MgZn3S4 [P-43m]; HSE06; calculated smallest direct band-gap energy E_g,dir: 3.57 eV [expt.: Zn0.75Mg0.25S (alloy, P63mc): band gap = 3.95 eV (film, 300 K, optical transmission)]
Sc4Hf3O12 [P-1]; HSE06; calculated smallest direct band-gap energy E_g,dir: 6.09 eV
RbV3O8 [P2_1/m]; HSE06; calculated smallest direct band-gap energy E_g,dir: 3.64 eV; bandgap calculated with spin–orbit coupling (SOC): 3.48 eV
CdTeI [C2/m]; HSE06; calculated smallest direct band-gap energy E_g,dir: 2.07 eV
hafnium trisulfide [P2_1/m]; HSE06; calculated smallest direct band-gap energy E_g,dir: 2.03 eV [expt.: HfS3 (monoclinic ZrSe3-type, P21/m): smallest direct gap = 2.3 eV (nanostructure, UV-vis-NIR absorption)]
CsNaF2 [P4/nmm]; HSE06; calculated smallest direct band-gap energy E_g,dir: 8.08 eV
cubic hafnium pyrovanadate [Pa-3]; HSE06; calculated smallest direct band-gap energy E_g,dir: 4.17 eV
Ba2LaAg5S6 [C2/m]; HSE06; calculated smallest direct band-gap energy E_g,dir: 2.43 eV
Sn(SeO3)2 [P21/c]; HSE06; calculated smallest direct band-gap energy E_g,dir: 5.38 eV; bandgap calculated with spin–orbit coupling (SOC): 5.30 eV
Ru2Si3 [Pbcn]; HSE06; calculated smallest direct band-gap energy E_g,dir: 1.09 eV [expt.: band gap = 0.7 eV (orthorhombic, bulk sample, from intrinsic conduction, high-temperature resistivity)]
SiTeS [P2_1/c]; HSE06+D3; calculated smallest direct band-gap energy E_g,dir: 2.60 eV; density: 3.84 g cm⁻³; energy above the convex hull of competing phases: 36 meV per atom
orthorhombic SiSe2 [Ibam]; HSE06; calculated smallest direct band-gap energy E_g,dir: 2.86 eV
Mg2In2S5 [P-3m1]; HSE06; calculated smallest direct band-gap energy E_g,dir: 2.09 eV
SnGe3O8 [Immm]; r²SCANh; calculated smallest direct band-gap energy E_g,dir: 3.21 eV; bandgap calculated with spin–orbit coupling (SOC): 3.21 eV; density: 6.50 g cm⁻³; energy above the convex hull of competing phases: 44 meV per atom
Rb3SbO3 [P213]; HSE06; calculated smallest direct band-gap energy E_g,dir: 4.34 eV
LiNdTi2O6 [Pmc2_1]; HSE06 (remark: 4f levels left out); calculated smallest direct band-gap energy E_g,dir: 4.77 eV